We ran r²SCAN+rVV10 on Fe$_\text{Mo}$ in hexagonal MoWTe$_{4}$ (P$\bar{6}$m2, hexagonal) (site fraction 1/4) and found that its substitution energy is 1.78 eV.
When Cd2Hg2ZnS5 (Imm2) is calculated with PET-OMat-S (machine-learned potential) (remark: without LO-TO splitting), the maximum zone-center phonon frequency (no LO-TO splitting) is 276 cm⁻¹.
When MgCdZn2SeS3 (Cm) is calculated with PET-OMat-S (machine-learned potential), the bulk elastic modulus is 57 GPa.
When a trigonal Al$_{2}$AsBi(11$\bar{2}$0) slab (P3m1, trigonal) (film 8.6 angstroms in thickness) is calculated with LAK, the calculated electronic band gap is 1.31 eV.
We ran TPSS on Ag3PO4 (P-43n) (remark: doubtful: it includes the strain energy of another functional's geometry) and found that its formation energy from the elements is -1.01 eV per atom. As measured, it has a formation enthalpy of -990 kJ/mol (cubic, 298 K).
When the (11-20) surface of TiNb2MoN4 (P-6m2) (4.4 Å film) is calculated with DFT-PBE, the surface energy γ is 2.37 J/m2.
When monoclinic Al$_{2}$Ga$_{3}$InN$_{6}$ (Cm, monoclinic) is calculated with DFT-PBE, the a is 11.97 Å, the length of lattice vector b is 3.239 Å, the c is 7.714 Å, the calculated density is 5.313 g/cc, the average nearest-neighbor distance is 1.941 Å and the conventional-cell β is 105.1 °.
When a rhombohedral AlGaO$_{3}$(0001) slab (R$\bar{3}$, rhombohedral) (film 4.5 angstroms in thickness) is calculated with DFT (LDA), the calculated minimum vertical band gap is 2.632 eV. Experiment gives AlGaO3 (alloy, R-3c) a band gap of 6.45 eV (film, XPS energy-loss onset).